Calculated properties

orthorhombic strontium zincate [Pnma] by HSEsol → average volume per atom 13.3 Å^3/atom; vs expt.: volume = 13.90 Å³/atom (diffraction)
trigonal LuCuS2 [P3m1] by r²SCAN → average volume per atom 19.4 Å^3/atom; vs expt.: LuCuS2 (Pnma): volume = 20.06 Å³/atom (diffraction)
Zr4Mn3Fe3Ni2 [R-3m] by r²SCAN → average volume per atom 15.3 Å^3/atom
tetragonal Ni15AlO16 [P4/mmm] by r²SCAN+U → average volume per atom 9.1 Å^3/atom